Simulation summary

monoclinic SrCaS4 (#13) / SOGGA / mean atomic volume: 23.5 Å3/atom
tetragonal CsNaHgSe2 (#119) / vdW-DF-C09 / mean atomic volume: 29.4 Å3/atom
rhombohedral Be4Mg3Se2Te5 (#160) / r²SCAN / mean atomic volume: 25.3 Å3/atom
orthorhombic PdSe2 (palladium diselenide) (#61), +2% uniaxial strain along [100] / optB86b-vdW / mean atomic volume: 20.2 Å3/atom; vs experimental value: unstrained PdSe2 (Pbca): volume 21.20 Å³/atom (diffraction)
orthorhombic Ba6SrCa2Zn3 (#35), -1.5% biaxial strain in the (001) plane / PET-MAD-S 1.6 (machine-learned potential) / mean atomic volume: 42.2 Å3/atom
tetragonal ScZrAu6 (#123) / r²SCAN / mean atomic volume: 18.6 Å3/atom
rhombohedral CaAgSeCl (#166) / MACE-MPA-0+D3(BJ) (machine-learned potential) / mean atomic volume: 24.1 Å3/atom
orthorhombic TiSi2C3 (#44) / GGA-PBEsol / mean atomic volume: 11.2 Å3/atom
orthorhombic Zr2VSi2Ge (#65) / GGA-PBEsol / mean atomic volume: 16.1 Å3/atom
orthorhombic AgInAu (#46) / r²SCAN / mean atomic volume: 19.7 Å3/atom
tetragonal AlB4N5 (#82), +4.5% biaxial strain in the (001) plane / r²SCAN / mean atomic volume: 7.1 Å3/atom
orthorhombic InTeS (#63), at 1.5 GPa / GGA-PBEsol / mean atomic volume: 24.9 Å3/atom
rhombohedral Sn2Ge3SiN8 (#160), -1.5% uniaxial strain along [0001] / r²SCAN / mean atomic volume: 10.6 Å3/atom
tetragonal Ba3Hf2O7 (#139), -0.75% biaxial strain in the (100) plane / r²SCAN / mean atomic volume: 15.7 Å3/atom
monoclinic CdZnTe2 (#8) / DFT-LDA / mean atomic volume: 30.3 Å3/atom
tetragonal Cs2PdH2 (#139) / GGA-PBEsol / mean atomic volume: 25.5 Å3/atom